First-principles data

crystal & symmetry & method & volume [Å³/atom] & experiment \\
\hline
Sc$_{2}$Ba$_{2}$O$_{5}$ & Ima2 & r²SCAN+rVV10 & 16 & - \\
CuLaSb$_{2}$ & P4/nmm & r²SCAN+rVV10 & 25 & - \\
GaAu$_{11}$Ba & C2/m & r²SCAN & 20 & - \\
Hg2ZnS3 & Cmc21 & r²SCAN+rVV10 & 23 & - \\
Nd$_{2}$SrO$_{4}$ & Pnma & r²SCAN & 16 & - \\
chalcopyrite SnBeAs$_{2}$ & I$\bar{4}$2d & r²SCAN & 22 & - \\
Bi$_{5}$MgLa$_{3}$ & P6$_{3}$/mcm & PBEsol & 29 & - \\
ZnPt$_{11}$Ge$_{24}$ & P2/m & r²SCAN & 18 & - \\
Tb$_{2}$C$_{2}$Te & C2/c & r²SCAN & 20 & - \\
PbAs$_{2}$O$_{4}$ & P2$_{1}$/c & r²SCAN & 17 & volume 16.76 Å³/atom (diffraction) \\
NbGa$_{4}$Mg$_{3}$Ag$_{8}$F$_{28}$ & P1 & r²SCAN & 13 & - \\
GaCo$_{2}$Fe$_{8}$ & C2/m & r²SCAN & 12 & - \\